LaTeCl (P4/nmm): theory against experiment

Lattice constant a: lab: 4.517 Å (X-ray diffraction) | calculated: r2SCAN 4.558 Å; PBEsol 4.477 Å
Lattice constant c: lab: 8.274 Å (X-ray diffraction) | calculated: PBEsol 8.203 Å; r2SCAN 8.31 Å